DFT results

1. SrPdP in P-6m2: r²SCAN near-Fermi-level density of states (DOS, window half-width ≈ 0.2 eV) 0.394 states/eV per atom, average Fermi velocity 6.839 10⁵ m/s
2. YAgSe2 in P-3m1: r2SCAN+D3(BJ)-ATM calculated E_g^dir 1.796 eV
3. Hf2TaSe3Te3 in P3m1, -1.5% biaxial strain in the (0001) plane: r2SCAN+D3(BJ) near-Fermi-level density of states (DOS, window half-width ≈ 0.2 eV) 0.387 states/eV per atom, elastic strain energy 4.764 meV atom⁻¹, average in-plane stress (tensile positive) -1.970 GPa
4. AgRhS2 in R-3m, on the lattice of AuRhS2: HSE06 calculated bandgap energy 1.8 eV
5. AgMg2GaS4 in I-42m: WC calculated E_g^dir 1.989 eV
6. Nb4V2CN in P-3m1: PBEsol calculated bandgap energy 0.0 eV
7. Mn4S3Se in Cm: LDA (remark: not the ground state) net magnetization 2.4 μ_B/atom
8. InAlBi2 in P-4m2: HISS+SOC (remark: doubtful: the gap is so narrow that the bands may be crossed or inverted) calculated E_g^dir 0.098 eV
9. LaSb2O4I in P4/mmm: HSE06 (remark: without LO-TO splitting) highest optical phonon frequency at Γ 528 cm⁻¹
10. K3RbAu2Sb2 in Pm: r²SCAN aggregate shear-wave velocity V_S 1.268 km/s, θ_D from elastic constants 129.2 K
11. Sn2GeSi7 in R3m: r²SCAN lowest q = 0 optical phonon frequency ν_opt (minus sign if imaginary) 49.03 cm⁻¹, mean κ_lat (T = 300 K) 43.63 W/m-K, κ_L perpendicular to c at 300 K 53.48 W/m-K, c-axis component of the lattice thermal conductivity tensor at 300 K 23.95 W/m-K, average κ_L at 300 K (isotopically pure) 51.38 W/m-K
12. Ba2SrO3 in P-3m1: r²SCAN lowest q = 0 optical phonon frequency ν_opt (minus sign if imaginary) 57.51 cm⁻¹, mean κ_lat (T = 300 K) 3.013 W/m-K, κ_L perpendicular to c at 300 K 3.010 W/m-K, c-axis component of the lattice thermal conductivity tensor at 300 K 3.019 W/m-K, average κ_L at 300 K (isotopically pure) 3.018 W/m-K
13. CaPdAgGa in R3m: LDA near-Fermi-level density of states (DOS, window half-width ≈ 0.2 eV) 0.484 states/eV per atom, average Fermi velocity 7.148 10⁵ m/s
14. NbPtCu4 in F-43m, +1.6% biaxial strain in the (110) plane: WC calculated bandgap energy 0.0 eV
15. zinc oxide: PET-OMAD-S (machine-learned potential) (remark: without LO-TO splitting) highest optical phonon frequency at Γ 523 cm⁻¹; vs experiment: highest zone-centre phonon 551.7 cm⁻¹ (single crystal, 10 K, inelastic neutron scattering)
16. pyrite-type platinum pernitride: r²SCAN formation energy 0.3 eV/atom